Simulation summary

We ran rVV10 on C<sub>14</sub>H<sub>22</sub>CuN<sub>4</sub> in P-1, triclinic (at 1 GPa) (remark: doubtful: the cell isn't fully relaxed) and found that its hole mass (harmonic mean over directions) is 6.043 m_e and its largest spin moment on one atom is 0.550 μB.

When Ba2AuAg3Ge4 in P-4m2 is calculated with r²SCAN, the formation energy is -0.34 eV per atom.

When Zn<sub>2</sub>GePbP<sub>4</sub> in I-4, tetragonal is calculated with HSE, the theoretical smallest direct gap is 1.273 eV and the hole mass (harmonic mean over directions) is 0.174 m_e.

We ran GGA-PBEsol on FeCo4Pt6Rh in Pmm2 and found that its magnetic moment is 1.05 μB per atom.

When ZrCo<sub>2</sub>Si<sub>2</sub> in I4/mmm, tetragonal (+3% biaxial strain in the (100) plane) is calculated with GGA-PBEsol, the density of states within about 0.2 eV of the Fermi level is 0.522 states/eV per atom, the energy relative to the unstrained cell is 24.58 meV/atom and the mean in-plane stress, positive in tension is 9.565 GPa.

When Zn<sub>2</sub>BaRb<sub>2</sub>S<sub>4</sub> in P-1, triclinic is calculated with r²SCAN, the lattice constant a is 4.144 Å, the lattice constant b is 8.520 Å, the lattice constant c is 8.560 Å, the density is 3.596 g/cm³ and the mean distance to the nearest neighbour is 2.645 Å.

When Al6C3N2 in R-3m is calculated with MACE-MPA-0 (machine-learned potential), the volume is 11.5 Å³ per atom. In the lab, it shows a volume of 11.08 Å³/atom (diffraction).

We ran PBEsol+DMFT on Ti<sub>2</sub>ZrN in Cmmm, orthorhombic and found that its largest lasting moment of a d shell in the paramagnet is 0.061 μB, its largest instantaneous moment of a d shell is 1.572 μB and its mass enhancement of the quasiparticles is 1.114.

When AlInAu<sub>6</sub> in P4/mmm, tetragonal is calculated with r2SCAN+SOC, the volume is 17.5 Å³ per atom.

When WMo3S2Te6 in Imm2 (+1% biaxial strain in the (010) plane) is calculated with MS2, the theoretical band gap is 0.44 eV.

We ran SCAN+rVV10 on simple cubic phosphorus (at 2.5 GPa) and found that its density of states within about 0.2 eV of the Fermi level is 0.284 states/eV per atom and its mean Fermi velocity is 16.68 10⁵ m/s.

When cubic spinel zinc gallate (+1.5% biaxial strain in the (001) plane, other dimensions held) is calculated with HSE (remark: doubtful), the hole mass (harmonic mean over directions) is 1.506 m_e.

We ran GGA-PBEsol on Si<sub>3</sub>GeC<sub>2</sub> in Cmc2<sub>1</sub>, orthorhombic (+0.5% uniaxial strain along [100]) and found that its electron effective mass is 0.30 electron masses.

We ran GGA-PBEsol on BaAg2MnS4 in I222 (+1.5% shear strain between [001] and [100]) and found that its mean distance to the nearest neighbour is 2.379 Å, its shortest distance from S to its first shell of neighbours is 2.193 Å and its longest distance from S to its first shell of neighbours is 2.698 Å.

We ran LAK on Ni2InCuSn4 in P-3m1 and found that its density of states within about 0.2 eV of the Fermi level is 0.394 states/eV per atom.

We ran r2SCAN+rVV10 on V<sub>3</sub>B<sub>4</sub> in Immm, orthorhombic and found that its density of states within about 0.2 eV of the Fermi level is 0.386 states/eV per atom.

We ran GGA-PBEsol on CdNiPt<sub>4</sub> in P4/mmm, tetragonal and found that its volume is 14.8 Å³ per atom.

When LiICl<sub>2</sub> in P6<sub>3</sub>/mmc, hexagonal (at 2 GPa) is calculated with HSE, the theoretical band gap is 1.77 eV.

When Pd<sub>6</sub>CoFe in P4/mmm, tetragonal (-1.5% biaxial strain in the (001) plane) is calculated with MS-B86bl, the theoretical band gap is 0.00 eV.

When AgRbSiF<sub>6</sub> in P312, trigonal is calculated with GGA-PBEsol, the volume is 17.2 Å³ per atom.

When Ta5Cr4 in I4/mmm is calculated with OFR2, the density of states within about 0.2 eV of the Fermi level is 0.892 states/eV per atom.

When CuCr<sub>2</sub>S<sub>4</sub> (copper thiochromite) in Fd-3m, cubic (started as I41/amd) is calculated with SCAN (remark: doubtful: differences from other cells or methods may come from unequal k-meshes, smearings or other settings), the spin polarisation near the Fermi level is 62.82 %.

When CrAs<sub>2</sub> (chromium diarsenide) in Pa-3, cubic is calculated with PET-OMat-S (machine-learned potential), the bulk modulus is 92 GPa.

When Ag<sub>3</sub>Ge in P6<sub>3</sub>/mmc, hexagonal is calculated with MVS, the theoretical band gap is 0.00 eV.